Computed values

RbSrF<sub>3</sub> (P2<sub>1</sub>/m) | r2SCAN | volume 22.1 Å^3/atom
K<sub>2</sub>S<sub>3</sub>O<sub>10</sub> (C2) | PBE | volume 17.9 Å^3/atom
CaAc<sub>2</sub>HfO<sub>6</sub> (R3) | HSE06 | volume 15.4 Å^3/atom
ThMnSi (Pnma) | r2SCAN | volume 20.6 Å^3/atom
PbBr<sub>2</sub> (P2<sub>1</sub>/m) | HSEsol | volume 32.8 Å^3/atom; vs expt.: PbBr2 (Pnma): volume = 30.32 Å³/atom (diffraction)
ThCo<sub>3</sub>Ni<sub>2</sub> (Cmmm) | r2SCAN | volume 14.1 Å^3/atom
NdCuO<sub>2</sub> (R-3m) | r2SCAN | volume 17.2 Å^3/atom; vs expt.: volume = 16.99 Å³/atom (diffraction)
glaserite-type K<sub>3</sub>ScV<sub>2</sub>O<sub>8</sub> | r2SCAN | volume 15.2 Å^3/atom; vs expt.: volume = 15.36 Å³/atom (293 K, diffraction)
Cs<sub>2</sub>AgFe<sub>2</sub>O<sub>3</sub> (P6<sub>3</sub>/m) | r2SCAN | volume 22.5 Å^3/atom
Ti<sub>2</sub>GeO<sub>6</sub> (C2) | HSE06 | volume 11.0 Å^3/atom
YOsSi (P4/nmm) | PBE | volume 19.4 Å^3/atom
Ca2EuNbO6 (R3) | r2SCAN | volume 13.8 Å^3/atom